According to PET-OMAD-S (machine-learned potential), B1 lithium fluoride has a G$_{H}$ of 56.24 GPa, an aggregate Young's modulus Y (VRH) of 138.4 GPa, a second-order elastic constant C$_{11}$ of 143.3 GPa, a second-order elastic constant C$_{12}$ of 56.73 GPa, a second-order elastic constant C$_{44}$ of 67.00 GPa and a ν$_{VRH}$ of 0.231. In experiments on it, the shear modulus is 46 GPa (polycrystal, 298 K), the Young's modulus is 110 GPa, the C11 is 111.2 GPa (single crystal, 300 K, adiabatic), the C12 is 44.3 GPa, the C44 is 64.9 GPa (NaCl structure, single crystal, adiabatic, extrapolated to 0 K) and the Poisson's ratio is 0.216 (isotropic average of measured elastic constants).
At the PBEsol level, SnGeO4 in Cmmm shows a hole effective mass m$_{h}$* harmonically averaged over directions of 1.369 m₀, a G$_{H}$ of 104.6 GPa, an aggregate Young's modulus Y (VRH) of 269.1 GPa, a ν$_{VRH}$ of 0.287 and a polycrystalline longitudinal sound velocity of 7.307 km s⁻¹.
According to PBEsol, yuanjiangite (AuSn) has an atomic volume of 23 Å3/atom. Experimentally, it has a volume of 22.35 Å³/atom (diffraction).
According to PBEsol, InAl2N3 in P-3m1 has a lowest zone-centre optic mode frequency (negative when imaginary) of 154.8 cm^-1 and a lattice thermal conductivity perpendicular to the c axis at 300 K of 15.11 W/m-K.
At the PBEsol level, cubic CoSn in Pm$\bar{3}$m shows an atomic volume of 15 Å3/atom.
According to PBEsol, alpha-titanium in P6$_{3}$/mmc ((0001) in-plane biaxial strain of +1.5%) has a unit-cell parameter a of 2.945 Å, a cell length c of 4.532 Å, a density of 4.671 g/cc, an average distance from each atom to its closest neighbor of 2.833 Å, a min. Ti–1NN distance of 2.833 Å and a longest Ti–neighbour distance in the first coordination sphere of 2.945 Å. In the lab, unstrained Ti (P63/mmc) shows a = 2.951, c = 4.679 Å. In the lab, unstrained Ti (α, hexagonal, P63/mmc) shows a density of 4.5 g/cm³.
At the HSE06@PBE level, zincblende cadmium sulphide in F$\bar{4}$3m (+3.6% strain along [111], no Poisson relaxation) shows a calculated lowest direct band-gap energy E$_{dir}$ of 1.873 eV. Experimentally, unstrained CdS (zincblende, F-43m) has a band gap of 2.4 eV (300 K, direct).
At the RPBE level, PtCu3 in Pm-3m (-1.2% uniaxial strain along [001]) shows an atomic volume of 13 Å3/atom.
At the GFN1-xTB (tight binding) level, 3C-silicon carbide (under 10 GPa) shows a hole effective mass m$_{h}$* harmonically averaged over directions of 0.730 m₀. When SiC (3C, F-43m) at ambient pressure is measured, the hole mass is 0.45 m_e.
At the GLLB-SC level, tetragonal B$_{2}$NP in I$\bar{4}$2d ((110) in-plane biaxial strain of +1%) (remark: doubtful) shows a CBM effective mass of 0.36 m₀.
At the revPBE level, C in Fd-3m (+0.8% biaxial strain in the (001) plane) shows a CBM effective mass of 0.40 m₀. Measurements on unstrained C (diamond, Fd-3m) find an electron mass of 0.386 m_e (single crystal, conductivity, time-resolved cyclotron resonance).
According to SevenNet-0 (machine-learned potential), B19 MoIr in Pmma has an atomic volume of 15 Å3/atom. When it is measured, the volume is 14.64 Å³/atom (diffraction).
According to r²SCAN, orthorhombic W$_{2}$IrPt in Pmm2 (remark: without LO-TO splitting) has a highest Γ-point phonon frequency of 190 cm^-1.
At the PBEsol level, Ba2ZnMoO6 in Fm-3m shows an atomic volume of 13 Å3/atom.
According to rev-vdW-DF2, AgCuAl in F-43m has a density of states within about 0.2 eV of the Fermi energy of 0.398 states/eV per atom and a mean Fermi speed of 11.18 10⁵ m/s.
At the PBE0 level, GeSi3 in P-4m2 (+3.6% biaxial strain in the (110) plane) shows a calculated band-gap energy of 1.3 eV.
According to PBEsol, cubic Ni$_{2}$AgGe in Fm$\bar{3}$m (at the lattice parameters of Ni$_{2}$AgSn) has a net spin moment of 0.0 Bohr magnetons per atom.
According to PBEsol, tetragonal HfTaC$_{2}$ in P4/mmm has an atomic volume of 12 Å3/atom.
At the mBJ level, MgZnO2 in P-6m2 (+2% uniaxial strain along [1-100]) shows a calculated band-gap energy of 3.2 eV. When MgZnO2 (alloy, P63mc) is measured, the band gap is 4.5 eV (film).
According to PET-OMat-S (machine-learned potential), B2AsSb in P-4m2 (+1% biaxial strain in the (100) plane) has a strain-induced change in total energy of 2.564 meV/atom and a half-trace of the in-plane stress tensor (compression negative) of 2.553 GPa.
At the rev-vdW-DF2 level, hexagonal KSnP in P6$_{3}$mc shows a calculated lowest direct band-gap energy E$_{dir}$ of 0.731 eV.
At the optB88-vdW level, MgZnSe2 in R3m shows a heat of formation of -1.0 eV/atom.
At the rev-vdW-DF2 level, Ni3Sn-type Ti$_{3}$In (remark: doubtful) shows a density of states within about 0.2 eV of the Fermi energy of 0.895 states/eV per atom.
At the PBEsol level, rhombohedral YScAl$_{2}$N$_{4}$ in R$\bar{3}$m shows an atomic volume of 11 Å3/atom.
At the PBE level, tetragonal TiSiO$_{4}$ (titanium orthosilicate) in I$\bar{4}$m2 shows a lowest zone-centre optic mode frequency (negative when imaginary) of -29.35 cm^-1.
According to PBEsol, PtIn2 in Fm-3m (remark: without LO-TO splitting) has a highest Γ-point phonon frequency of 139 cm^-1.
According to PBEsol, tetragonal NbIn in I4$_{1}$/amd has a ρ$_{0λ}$ within the basal plane of 27.99 10⁻¹⁶ Ω m² and a (ρλ)_c of 12.80 10⁻¹⁶ Ω m².
According to r²SCAN, trigonal TaWN in P3m1 has a second-order elastic constant C$_{13}$ of 302.2 GPa, a second-order elastic constant C$_{33}$ of 405.0 GPa, a second-order elastic constant C$_{44}$ of 74.55 GPa, a ħω_p (directional average) of 7.202 eV, an ω$_{p}$ (basal plane) of 6.802 eV and a free-carrier plasma energy in the c direction of 7.942 eV.
According to non-SCC DFTB (tight binding), wurtzite boron nitride ((10$\bar{1}$0) in-plane biaxial strain of -2.4%) has a calculated band-gap energy of 8.6 eV. In experiments on unstrained BN (phase not stated), the band gap is 6.4 eV (300 K, indirect).
At the LDA level, C54 titanium disilicide in Fddd (-1.5% uniaxial deformation along [010]) shows an atomic volume of 13 Å3/atom. As measured, unstrained TiSi2 (Fddd) has a volume of 14.14 Å³/atom (diffraction).
According to PBEsol, wurtzite zinc sulphide ((0001) in-plane biaxial strain of +1%) has a shear sound speed (polycrystalline) of 2.847 km s⁻¹ and a θ$_{D}$ from elastic constants of 352.3 K. In the lab, unstrained ZnS (phase not stated) shows a Debye temperature of 315 K. In the lab, unstrained ZnS (sphalerite, F-43m) shows a transverse speed of sound of 2.56 km/s.
According to PBEsol, fcc Ir in Fm-3m (at 10 GPa) has an electron-phonon coupling constant λ of 0.370 and a 300 K electron mean free path of 10.18 nm. When Ir (Fm-3m) at ambient pressure is measured, the electron–phonon coupling constant is 0.34 (by McMillan's formula, inverted McMillan formula from Tc and the Debye temperature).